{"compound": "niningerite (MgS)", "experiment": "bulk modulus = 78.9 GPa (powder, high-pressure equation of state)", "method": "DFT-r2SCAN", "bulk modulus K [GPa]": 80}
{"compound": "CsCd4Bi3", "space_group": "No. 123", "system": "nonmagnetic calculation", "method": "DFT-r2SCAN", "theoretical density [g/cc]": 7.31, "crystal binding energy relative to isolated atoms [eV/atom]": 1.67, "DOS at EF [per eV per atom]": 0.101}
{"compound": "Cs3Au3Bi2", "space_group": "No. 166", "method": "DFT-PBE", "enthalpy of formation [eV/atom]": -0.40}
{"compound": "ordered Rb0.5K0.5PaSi2O7", "space_group": "No. 38", "method": "DFT-r2SCAN", "theoretical band gap Eg [eV]": 3.72}
{"compound": "Y3BeB5", "space_group": "No. 189", "method": "DFT-PBE", "enthalpy of formation [eV/atom]": -0.45}
{"compound": "monoclinic Y2WO6", "experiment": "formation enthalpy = -2929 kJ/mol", "method": "r²SCANh", "enthalpy of formation [eV/atom]": -3.32}
{"compound": "CaFeO2Cl", "space_group": "C2/m", "experiment": "volume = 16.21 Å³/atom (diffraction)", "method": "r²SCAN+U", "atomic volume [Å³ per atom]": 16.3}
{"compound": "Mg2Co3Ni", "space_group": "No. 63", "method": "DFT-r2SCAN", "theoretical density [g/cc]": 5.99, "ΔE vs. competing phases [meV/atom]": 44, "crystal binding energy relative to isolated atoms [eV/atom]": 3.73, "DOS at EF [per eV per atom]": 0.77}
{"compound": "PtGaSe3", "space_group": "No. 156", "method": "DFT-HSE06", "theoretical band gap Eg [eV]": 0.81}
{"compound": "Sr2CdBi2", "space_group": "No. 36", "method": "r²SCAN+rVV10", "shear modulus [GPa]": 18, "Young's modulus (Y) [GPa]": 46}
{"compound": "ScNi3B2", "space_group": "No. 180", "method": "DFT-r2SCAN", "enthalpy of formation [eV/atom]": -0.54}
{"compound": "KAuI3", "space_group": "No. 12", "method": "DFT-HSE06", "theoretical smallest direct gap [eV]": 1.04}
{"compound": "Cs2CdO2", "space_group": "No. 139", "method": "DFT-HSE06", "theoretical smallest direct gap [eV]": 3.11}
{"compound": "LiCaBi", "space_group": "No. 216", "method": "DFT-HSE06", "theoretical band gap Eg [eV]": 1.95}
{"compound": "KY2NiO5", "space_group": "Pnma", "system": "double counting: following, kelvin: 600", "method": "PBEsol+DMFT at 600 K", "magnetic-ion contribution to the states at the poorer edge of that gap [%]": 43}
{"compound": "Sr2Pb", "space_group": "Fm-3m", "method": "r²SCAN+rVV10", "bulk modulus K [GPa]": 26}
{"compound": "CrCo4Al3", "space_group": "Im-3m", "method": "DFT-PBE", "theoretical density [g/cc]": 6.60, "ΔE vs. competing phases [meV/atom]": 56, "crystal binding energy relative to isolated atoms [eV/atom]": 4.70, "DOS at EF [per eV per atom]": 0.88}
{"compound": "In2AlBr6", "space_group": "No. 81", "method": "r²SCAN+rVV10", "atomic volume [Å³ per atom]": 34.0}
{"compound": "Rb2MgMnF6", "space_group": "P4/mmm", "method": "r²SCAN+U", "atomic volume [Å³ per atom]": 14.3}
{"compound": "Ni3InH", "space_group": "No. 194", "method": "DFT-r2SCAN", "net magnetization [μB/atom]": 0.00}
{"compound": "Th2HfPt3Sn3", "space_group": "No. 44", "method": "DFT-HSE06", "theoretical band gap Eg [eV]": 1.03}
{"compound": "KMn4O8", "space_group": "No. 12", "method": "DFT-HSE06", "enthalpy of formation [eV/atom]": -1.76}
{"compound": "Na2BaTiSe4", "space_group": "No. 70", "method": "DFT-PBE", "theoretical band gap Eg [eV]": 1.56}
{"compound": "Bi2O2Se", "space_group": "P-3m1", "method": "DD-r²SCANH with spin-orbit coupling", "theoretical band gap Eg [eV]": 1.68}